Simulation summary

PBEsol gives a Lu atom occupying an Er lattice site in elpasolite Rb2NaErF6 (1/4 substitution) a lattice parameter a of 8.813 angstrom, an average distance from the dopant site to its 6 nearest neighbors of 2.121 angstrom and a volume change per atom of -0.380 %.
r2SCAN gives Fe1 Li1 O4 P1 [Cmcm] a lattice parameter a of 5.601 angstrom, a lattice parameter b of 8.215 angstrom and a lattice constant c of 6.127 angstrom.
r2SCAN predicts that a Fe atom occupying a Cu lattice site (site 1 of 2) in luzonite (Cu3AsS4) (1/12 substitution) has a lattice parameter a of 5.289 angstrom, a lattice constant c of 10.50 angstrom, an average distance from the dopant site to its 4 nearest neighbors of 2.271 angstrom and a volume change per atom of 1.302 %.
PBEsol gives Cr3 Cu2 Sb1 Se8 [R-3m] a lattice parameter a of 7.275 angstrom and a lattice constant c of 18.56 angstrom.
r2SCAN gives Ge1 Si7 Sn6 [Imm2] a lattice parameter a of 4.185 angstrom, a lattice parameter b of 4.205 angstrom and a lattice constant c of 41.74 angstrom.
PBEsol gives K2ZnBr4 [P21/m] a lattice parameter a of 7.227 angstrom, a lattice parameter b of 7.382 angstrom and a lattice constant c of 9.037 angstrom. Experiment gives it a = 7.215, c = 9.188 Å (X-ray diffraction, on the paper's own axes).
HSE06 gives Sr8Ta4PN11 [C2] a lattice parameter a of 6.248 angstrom, a lattice parameter b of 11.25 angstrom and a lattice constant c of 12.87 angstrom.
HSE06 gives a S atom occupying a Cl lattice site (next to 1 Mn) in Cl4 Fr2 Mn1 [I4/mmm] (1/16 substitution) a lattice parameter a of 5.218 angstrom, a lattice constant c of 17.27 angstrom, an average nearest-neighbor distance at the doped site of 2.271 angstrom and a volume change per atom of -0.547 %.
r2SCAN gives Tl substituting for In in Ir3InB [R-3m] (1 in 7) a lattice parameter a of 5.863 angstrom, a lattice constant c of 7.176 angstrom, an average distance from the dopant site to its 12 nearest neighbors of 2.969 angstrom and a volume change per atom of 0.383 %.
r2SCAN predicts that a K atom occupying a Ta lattice site in theta-TaN (1/18 substitution) has a lattice parameter a of 2.961 angstrom, a lattice constant c of 2.884 angstrom, an average distance from the dopant site to its 6 nearest neighbors of 2.397 angstrom and a volume change per atom of 1.661 %.
r2SCAN gives Ge2 La1 Pt1 [P21/m] a lattice parameter a of 4.427 angstrom, a lattice parameter b of 4.427 angstrom and a lattice constant c of 8.920 angstrom.
r2SCAN gives Nb1 Ni2 Si4 Ti1 [P4mm] a lattice parameter a of 3.560 angstrom and a lattice constant c of 8.516 angstrom.
HSE06 predicts that Al2 As1 In1 Sb2 [Imm2] has a lattice parameter a of 4.351 angstrom, a lattice parameter b of 12.96 angstrom, a lattice constant c of 6.139 angstrom, a calculated density of 4.675 g/cm^3, a mean nearest-neighbor separation of 2.564 angstrom and a shortest interatomic distance of 2.463 angstrom.
r2SCAN gives an Au atom occupying an Al lattice site in Al1 Co1 Mn2 [F-43m] (12.5% Au substitution) (remark: doubtful: the run may have ended in a false, metastable or unconverged electronic or spin state) a lattice parameter a of 5.904 angstrom, an average distance from the dopant site to its 8 nearest neighbors of 2.618 angstrom and a volume change per atom of -0.113 %.
r2SCAN predicts that As1 Pt2 Sn1 Sr1 [P21/m] has a lattice parameter a of 4.565 angstrom, a lattice parameter b of 4.490 angstrom, a lattice constant c of 10.44 angstrom, a calculated density of 10.42 g/cm^3, a mean nearest-neighbor separation of 2.679 angstrom and a conventional unit-cell parameter β of 90.48 degrees.
r2SCAN predicts that Co1 Ge2 Hf2 [Cmmm] has a lattice parameter a of 8.815 angstrom, a lattice parameter b of 8.815 angstrom and a lattice constant c of 4.187 angstrom.
r2SCAN predicts that an I atom occupying a S lattice site (site 1 of 2) in ordered CdS0.5Se0.5 [I212121] (1/8 substitution) has a lattice parameter a of 6.086 angstrom, a lattice parameter b of 6.072 angstrom, a lattice constant c of 24.29 angstrom, an average distance from the dopant site to its 4 nearest neighbors of 3.008 angstrom and a volume change per atom of 3.687 %.
r2SCAN predicts that a Se atom occupying a Te lattice site in Cu1 Te2 Zr6 [P31m] (1/12 substitution) has a lattice parameter a of 7.639 angstrom, a lattice constant c of 3.807 angstrom, an average distance from the dopant site to its 9 nearest neighbors of 2.928 angstrom and a volume change per atom of -0.693 %.
r2SCAN predicts that Mn substituting for Si in FeSi-type RuSi [P213] (1 in 16) has a lattice parameter a of 4.712 angstrom, an average distance from the dopant site to its 13 nearest neighbors of 2.707 angstrom and a volume change per atom of 0.237 %.
r2SCAN predicts that a Zr atom occupying a Sc lattice site (site 1 of 2) in ordered YSc1.5Ga0.5N3 [C2/m] (16.7% Zr substitution) has a lattice parameter a of 14.16 angstrom, a lattice parameter b of 3.282 angstrom, a lattice constant c of 6.554 angstrom, an average distance from the dopant site to its 6 nearest neighbors of 2.252 angstrom and a volume change per atom of 0.596 %.
HSE06 predicts that ordered Mg0.5Cd0.5S0.25Te0.75 [Cm] has a lattice parameter a of 14.86 angstrom, a lattice parameter b of 4.467 angstrom, a lattice constant c of 7.739 angstrom, a calculated density of 4.523 g/cm^3, a mean nearest-neighbor separation of 2.662 angstrom and a conventional unit-cell parameter β of 100.4 degrees.
r2SCAN predicts that Ag2 Ba2 Sr1 [P4/mbm] has a lattice parameter a of 8.891 angstrom and a lattice constant c of 4.875 angstrom.
r2SCAN gives a Bi atom occupying a La lattice site in a sheet of F1 I2 La1 (1/9 substitution) a lattice parameter a of 4.313 angstrom, a thickness between the outermost atoms of 4.509 angstrom, an average distance from the dopant site to its 3 nearest neighbors of 2.653 angstrom and an areal strain based on area per atom of 0.214 %.
r2SCAN gives Br4 Cu2 Zn1 [P-42m] a lattice parameter a of 5.653 angstrom and a lattice constant c of 5.516 angstrom.